Simulation summary

According to GGA-PBE, the (0001) surface of Cu3Sn (space group P63/mmc) (4.2 Å film) has a density of states N(E) averaged over approximately EF ± 0.2 eV of 0.509 states/eV per atom.

At the GGA-PBEsol level, a (11-20)-oriented film of Al2MgSi2 (approximately 8 Å thick, indexed in the ordered unit cell, with Tl on the outermost Al sites) shows a mean nearest-neighbour (NN) spacing of 2.621 angstrom, a thickness excluding van der Waals radii of 7.784 angstrom and a nearest-neighbour separation between a substitutional atom and the host film of 3.013 angstrom.

At the GGA-PBEsol level, the (101) surface of PtMn (space group P4/mmm) (8.9 Å film) (remark: not the ground state) shows a density of states N(E) averaged over approximately EF ± 0.2 eV of 0.601 states/eV per atom, a spin polarization ratio near the Fermi energy of 3.87 % and a maximum local spin moment of 3.817 μB.

According to PET-OMAD-S (machine-learned potential), the (0 1 0) face of ordered Ga0.5Al0.5As (space group Pmc21, no. 26) (d_slab = 6.9 Å) has a surface energy per unit area of 0.7 J/m².

At the PET-OMat-S (machine-learned potential) level, the As_{Ge} defect (site 1 of 3) in PbSi4Ge5 (space group I-4m2, no. 119) (site fraction 1/25) shows a substitution energy E_sub of 0.2 eV.

According to vdW-DF-C09, hcp Mg (space group P63/mmc, no. 194) has a bulk resistivity × MFP, c direction of 8.967 10⁻¹⁶ Ω m².

At the RPBE level, the P_{B} defect in perovskite-type Rh3LaB (site fraction 1/8) (remark: doubtful: it includes the strain energy of another functional's geometry) shows a substitution energy E_sub of -0.6 eV.

According to GGA-PBEsol, tetragonal TiSrO3 (space group I4/mcm, no. 140) has a mean atomic volume of 12 A^3/atom. In the lab, it shows a volume of 11.84 Å³/atom (diffraction).

According to LDA, the (0 1 0) face of Zn2MgS3 (space group Cc, no. 9) (d_slab = 17.2 Å) has an ionization energy of 6.2 eV.

According to PBE+D3, the V_{Rb}[0] defect in RbCsTeBr6 (space group F-43m, no. 216) (supercell of 36 atoms) has a M_tot per cell of 0.966 μB and a maximum local spin moment of 0.041 μB.

At the GGA-PBE level, the (11-20) surface of Zn2STe (space group R3m) (6.1 Å film) shows an electron affinity χ of 3.6 eV.

According to GGA-PBE, the (10-10) surface of NaHg2 (space group P6/mmm) (4.5 Å film) has a surface energy per unit area of 0.3 J/m².